First-principles data

formula & symmetry & case & method & remark & result & experimental value \\
\hline
tetragonal Sr$_{2}$TiSnO$_{6}$ & P4mm, #99 & - & RPBE & doubtful: it includes the strain energy of another functional's geometry & ΔH$_{f}$ -2.42 eV per atom & - \\
trigonal ordered Ta$_{0.5}$Nb$_{0.5}$C & P3m1, #156 & neutral H interstitial, 36-atom cell & GGA-PBE & - & DOS near E$_{F}$ (about ±0.4 eV) 0.391 states/eV per atom & - \\
L10 PtMn & - & vanadium replacing Mn, 1 in 16 & GGA-PBEsol & - & DOS near E$_{F}$ (about ±0.4 eV) 0.635 states/eV per atom; spin polarization near the Fermi level -5.44 %; total magnetic moment per cell 3.279 μB; largest local magnetic moment (spin contribution) 3.464 μB & - \\
tetragonal CoAl$_{6}$ & I4/mmm, #139 & (100) facet, 5.6 Å film & GGA-PBEsol & - & calculated VBM–CBM gap 0.00 eV & - \\
CdAs & Pbca & (010) surface, 11.7 Å film & GGA-PBE & - & electron affinity 4.10 eV & - \\
tetragonal Cs$_{4}$F$_{2}$ICl & P4/m, #83 & Te replacing Cl, 1 in 4 & PBE+D3(BJ) & - & total magnetic moment per cell 0.997 μB; largest local magnetic moment (spin contribution) 0.420 μB & - \\
half-Heusler MnNiAs & - & - & GGA-PBEsol & doubtful: it includes the strain energy of another functional's geometry & ΔH$_{f}$ -0.20 eV per atom & - \\
trigonal ordered CdS$_{0.5}$Te$_{0.375}$Se$_{0.125}$ & P3m1, #156 & P replacing S (site 2 of 2), 12.5% P & GGA-PBE & - & calculated largest energy gap near the Fermi level 0.251 eV; calculated energy of the lowest unoccupied state relative to the highest occupied state 0.000 eV & - \\
trigonal K$_{2}$Pb$_{2}$Si$_{2}$O$_{7}$ & P$\bar{3}$, #147 & - & GGA-PBE & - & cell length a 5.735 Å; unit-cell parameter c 7.855 Å; density ρ 4.904 g/cc; avg. NN distance r$_{NN}$ 1.930 Å; shortest nearest-neighbor distance 1.652 Å & a = 5.63, c = 7.59 Å (powder, X-ray diffraction) \\
monoclinic CuCrO$_{2}$ & C2/m, #12 & neutral Cu vacancy, 32-atom cell, from the pure elements & GGA-PBEsol & - & E$_{f}$ 0.66 eV & - \\
monoclinic InGaAlN$_{3}$ & Cm, #8 & Zr replacing In (site 2 of 2), 1 in 6 & GGA-PBE & - & substitutional energy -2.34 eV & - \\
orthorhombic Mg$_{3}$SbAs & Cmme, #67 & - & GGA-PBEsol & - & ΔH$_{f}$ -0.34 eV per atom & - \\
Ruddlesden–Popper Li$_{2}$SrNb$_{2}$O$_{7}$ & Cmcm, #63 & neutral Nb vacancy, 24-atom cell, from the pure elements & GGA-PBE & - & E$_{f}$ 16.46 eV & - \\
AgFeAs & P4/nmm & (001) surface, 6.0 Å film & r²SCAN & doubtful: it includes the strain energy of another functional's geometry & surface energy γ 0.82 J/m² & - \\
tetragonal SiC & I$\bar{4}$m2, #119 & B replacing C, under +1% of biaxial strain in the (001) plane, 1 in 27 & PET-OMat-S (machine-learned potential) & - & substitutional energy 2.01 eV & - \\
tetragonal PtAu & P4/mmm, #123 & - & GGA-PBEsol & - & cell length a 2.813 Å; unit-cell parameter c 4.033 Å & - \\